Calculated properties

compound	space group	case	method	remark	result	measured
B1 barium monosulfide	-	at 0.5 GPa	DFT (LDA)	without LO-TO splitting	maximum zone-center phonon frequency (no LO-TO splitting) 157 cm^-1	BaS (Fm-3m) at ambient pressure: highest zone-centre phonon 150 cm⁻¹ (infrared reflection TO mode)
fluorite-type PtGa2	No. 225	(110) plane strained biaxially by -1%	DFT (LDA)	-	DOS within ~0.2 eV of E_F 0.388 states/eV per atom; mean carrier speed at the Fermi energy 10.27 10⁵ m/s	-
D022 vanadium trialuminide	-	-	LAK	doubtful	DOS within ~0.2 eV of E_F 0.148 states/eV per atom	-
Zr2Ag	No. 139	(001) plane strained biaxially by -0.75%	DFT-PBEsol	without LO-TO splitting	maximum zone-center phonon frequency (no LO-TO splitting) 201 cm^-1	-
ZrSi2 (zirconium disilicide)	No. 63	-	PET-OMAD-S (machine-learned potential)	-	Hill shear modulus 93.71 GPa; Hill Young's modulus E_H 225.4 GPa; isotropic Poisson ratio (VRH) 0.203; isotropic aggregate V_P 7.088 km/s; polycrystalline transverse sound velocity 4.327 km/s; θ_D from elastic constants 561.1 K	Young's modulus 270 GPa (orthorhombic), Poisson's ratio 0.22, Debye temperature 678 K
ordered Mg0.5Zn0.5O	No. 187	(0001) plane strained biaxially by -1%	DFT-PBEsol	-	isotropic aggregate V_P 6.900 km/s; polycrystalline transverse sound velocity 3.330 km/s; θ_D from elastic constants 500.3 K	-
rock-salt HfC	Fm-3m	-	TPSS	-	DOS within ~0.4 eV of E_F 0.146 states/eV per atom	-
Nb (columbium)	No. 229	-	DFT (LDA)	-	K_0 190 GPa	bulk modulus 169 GPa (298 K, isothermal, ultrasonic)
cubic cadmium(II) telluride	-	uniaxial strain ∥ [110]: +2.4%	DFT-PBEsol	-	theoretical band gap 0.6 eV	unstrained CdTe (zinc blende, F-43m): band gap 1.47 eV (298 K)
CaMg2As2	No. 164	-	DFT (LDA)	-	volume 22 Å³ per atom	volume 23.26 Å³/atom (diffraction)
SnGeO4	Cmmm	-	DFT-PBEsol	-	length of lattice vector a 6.451 Å; lattice parameter b 6.562 Å; c 3.058 Å; mass density 6.551 g/cm3; nearest-neighbor distance averaged over all atoms 1.929 Å	-
La2Bi	No. 139	-	DFT-r2SCAN	-	mass density 7.845 g/cm3; nearest-neighbor distance averaged over all atoms 3.372 Å; length of lattice vector a 4.706 Å; c 18.61 Å; average distance from La to its 5 nearest neighbors 3.384 Å	-
ordered Si0.5Sn0.5	No. 156	-	WC	-	theoretical band gap 0.3 eV	-
Al3P2Sb	No. 119	in the unit cell of Ga3P2Sb	DFT-PBEsol	doubtful	directional harmonic mean hole mass ⟨1/m_h*⟩⁻¹ 0.276 m0	-
BaPb2As2	P-3m1	-	PET-OMAD-S (machine-learned potential)	without LO-TO splitting	maximum zone-center phonon frequency (no LO-TO splitting) 141 cm^-1	-
TiNiGe	No. 216	in the unit cell of TiPtGe	DFT-PBEsol	-	effective mass of electrons 1.01 m0	-
CdZnSeTe	R3m	-	Stillinger-Weber (force field)	-	volume 28 Å³ per atom	-
WTaCuAl5	No. 123	-	DFT-r2SCAN	-	DOS within ~0.2 eV of E_F 0.356 states/eV per atom; Hill shear modulus 100.4 GPa; Hill Young's modulus E_H 248.0 GPa; elastic stiffness c11 242.1 GPa; elastic stiffness c12 155.1 GPa; elastic stiffness c13 75.10 GPa	-
K2NiF6 (dipotassium hexafluoronickelate)	No. 225	in the unit cell of Rb2NiF6	DFT-PBEsol	-	nearest-neighbor distance averaged over all atoms 2.056 Å; ⟨d_NN⟩ (K site, 12-fold coordination) 2.990 Å	-
rock-salt scandium monoarsenide	-	-	MACE-MPA-0 (machine-learned potential)	-	Hill shear modulus 56.04 GPa; Hill Young's modulus E_H 137.3 GPa; elastic stiffness c11 186.0 GPa; elastic stiffness c12 31.96 GPa; elastic stiffness c44 45.22 GPa; isotropic Poisson ratio (VRH) 0.225	-
rock-salt yttrium(III) nitride	-	-	PET-OMAD-S (machine-learned potential)	-	Hill shear modulus 121.2 GPa; Hill Young's modulus E_H 289.1 GPa; elastic stiffness c11 329.0 GPa; elastic stiffness c12 70.61 GPa; elastic stiffness c44 116.2 GPa; highest zone-center phonon frequency of the computed cell 461.0 cm^-1	-
zinc-blende GaAs	F-43m	+4.5% biaxial strain in the (001) plane, other dimensions held	GFN1-xTB (tight binding)	-	total energy per atom referenced to zero strain 34.34 meV per atom; mean in-plane stress (negative in compression) 4.569 GPa	-
CoCuAl2	No. 225	-	EAM (force field)	-	Hill shear modulus 21.19 GPa; Hill Young's modulus E_H 58.43 GPa; elastic stiffness c11 82.43 GPa; elastic stiffness c12 79.08 GPa; elastic stiffness c44 62.83 GPa; isotropic Poisson ratio (VRH) 0.379	-
delafossite ScCuO2	No. 166	(10-10) plane strained biaxially by +3%	DFT-PBEsol	doubtful	average κ_L at 300 K 17.85 W/m·K; c-axis lattice thermal conductivity at 300 K 25.75 W/m·K; direction-averaged lattice contribution to the thermal conductivity at 300 K with every element isotopically pure 18.16 W/m·K	-